First-principles data

Experiment gives MnS2 (Pa-3) a band gap of 2.0 eV (approximate value quoted from Zhou et al.). When tetragonal MnS2 (space group P4_2/mnm, No. 136) is calculated with HSE06, the calculated band gap Eg is 0.00 eV.

When Cs4CdBi2Cl12 (R-3m) is measured, the optical gap is 3.33 eV (powder, diffuse reflectance). When Cs4CdBi2Cl12 (space group R-3m) is calculated with MS0, the calculated band gap Eg is 3.26 eV.